BaLu2Hf4S12 (C2/m) by r2SCAN+rVV10 → E_f -2.03 eV/atom
Rb2BiSb (P2_12_12_1) by r2SCAN+rVV10 → E_f -0.52 eV/atom
CdInF3 (P4/nmm) by r2SCAN+rVV10 → E_f -2.28 eV/atom
NaLa2Pt3As3 (R-3c) by r²SCAN → E_f -1.15 eV/atom
Ti3Ge2N2 (P63/mmc) by r²SCAN → E_f -1.20 eV/atom
RhSn10Ge4SbO32 (P1) by HSE → E_f -1.60 eV/atom
CsTi2Ir8Sb2 (Amm2) by r²SCAN → E_f -0.19 eV/atom
Nd4SnBiON (Pmn2_1) by SCAN → E_f -1.61 eV/atom
Sc4Hf3O12 (R-3) by HSE → E_f -3.67 eV/atom
magnesium metavanadate (C2/m) by r²SCAN → E_f -2.66 eV/atom [lab value: formation enthalpy = -2200 kJ/mol (298 K, Kubaschewski's thermochemical tables)]
ThPaSe4 (P2/m) by r2SCAN+D4 → E_f -1.75 eV/atom
HfNi4Ga (F-43m) by r²SCAN → E_f -0.42 eV/atom
Cu3Cd2Zn2Al3Te8Se2 (C2) by r²SCAN → E_f -0.52 eV/atom
Hf4Ir7Ge6 (Im-3m) by r²SCAN → E_f -0.80 eV/atom
TaCrB2 (Cmcm) by r²SCAN → E_f -0.65 eV/atom
KSbS2 (P1) by r²SCAN → E_f -0.82 eV/atom
LaGd (P6_3/mmc) by r²SCAN → E_f -0.01 eV/atom
Ba4CuAgBi2 (P4/mmm) by r2SCAN+rVV10 → E_f -0.69 eV/atom
Ruddlesden–Popper Cs2SnI2Cl2 (I4/mmm) by r2SCAN+rVV10 → E_f -1.60 eV/atom
LuZr2As3 (P-3m1) by r²SCAN → E_f -1.42 eV/atom
HgScHf2N2 (P-3m1) by r²SCAN → E_f -1.43 eV/atom
Li2Pd2Be (Immm) by r²SCAN → E_f -0.37 eV/atom
Ca8Ge11MoO32 (C2) by r²SCAN → E_f -2.37 eV/atom
AgCuWS4 (I222) by r²SCAN → E_f -0.47 eV/atom
WPt3 (Cm) by r²SCAN → E_f -0.29 eV/atom
FeHfTe (F-43m) by r²SCAN → E_f -0.34 eV/atom
Co15CuB16 (Pm) by r²SCAN → E_f -0.25 eV/atom
Ti3O2 (R-3m) by r²SCAN → E_f -2.18 eV/atom
LuBiSc2(BO3)4 (P1) by r²SCAN → E_f -2.95 eV/atom
Fe3Al2Si4 (Cmcm) by r²SCAN → E_f -0.25 eV/atom
Mg7Cu8CdP8 (Pm) by r²SCAN → E_f -0.44 eV/atom
Ca4PbS5 (I4/m) by r2SCAN+rVV10 → E_f -2.11 eV/atom